DFT results

## FeB-type TiSi (Pnma)
r2SCAN results
volume: 15 Å³/atom

## V2WO6 (P42/mnm)
r2SCAN results
volume: 11 Å³/atom
experimental value: volume = 10.54 Å³/atom (diffraction)

## ZnGa2 (P-3m1)
r²SCAN+rVV10 results
volume: 17 Å³/atom

## YGeSbTe4 (Pnma)
r2SCAN results
volume: 34 Å³/atom

## Ba3Mn7O10 (Pmmn)
r²SCAN+U results
volume: 14 Å³/atom

## (SF3)(BF4) (P23), no spin
r²SCAN+rVV10 results
volume: 15 Å³/atom
experimental value: (SF3)(BF4) (Pnma): volume = 13.77 Å³/atom (diffraction)

## BaLa2ZnO5 (I4/mcm)
r2SCAN results
volume: 15 Å³/atom
experimental value: volume = 15.38 Å³/atom (diffraction)

## MoAlP (I4mm)
r2SCAN results
volume: 14 Å³/atom

## Cs4FeWO8 (P21/m)
r²SCAN+U results
volume: 22 Å³/atom

## TiRu7O16 (Immm)
r2SCAN results
volume: 11 Å³/atom

## LiAg2Ge (Fm-3m)
r2SCAN results
volume: 16 Å³/atom
experimental value: volume = 15.82 Å³/atom (diffraction)

## ScBeSi (P-6m2)
r2SCAN results
volume: 15 Å³/atom

## LaMgCo (Cmcm)
r2SCAN results
volume: 24 Å³/atom

## MgTcGaAl3 (P6322)
r2SCAN results
volume: 15 Å³/atom

## BaSr3Cu2O6 (Pmm2)
r2SCAN results
volume: 15 Å³/atom

## MgSiAs2 (Pna21)
r²SCANh results
volume: 23 Å³/atom

## Ag2HgSnTe3S (Cm)
r²SCAN+rVV10 results
volume: 31 Å³/atom

## Ba7Cd2Zn4Hf4O21 (Cmmm)
r2SCAN results
volume: 15 Å³/atom

## NdB2C (Pbam)
r2SCAN results
volume: 12 Å³/atom

## ZnInGa3ON4 (R3m)
r²SCAN+rVV10 results
volume: 12 Å³/atom

## Zn2SiS2 (Pmn21)
r2SCAN results
volume: 20 Å³/atom

## PtZn4 (P213)
r2SCAN results
volume: 14 Å³/atom

## Ca9Pd (P-3m1)
r2SCAN results
volume: 40 Å³/atom

## CsBi (P21/c)
r²SCAN+rVV10 results
volume: 48 Å³/atom

## KBaInH6 (F-43m)
HSE06 results
volume: 15 Å³/atom

## CsCl-type VRu
r2SCAN results
volume: 13 Å³/atom
experimental value: volume = 13.37 Å³/atom (diffraction)

## Nb3As2Te2 (R3m)
optB86b-vdW results
volume: 21 Å³/atom

## Re8RuOs (Pm)
r2SCAN results
volume: 14 Å³/atom

## CrKr2F10 (R-3m)
r²SCAN+rVV10 results
volume: 17 Å³/atom

## WRe2B (Cmcm)
r2SCAN results
volume: 13 Å³/atom

## MgIn3Sb3Te (R3m)
r²SCAN+rVV10 results
volume: 35 Å³/atom

## AlGe2Si2As (Pmn21)
r²SCAN+rVV10 results
volume: 22 Å³/atom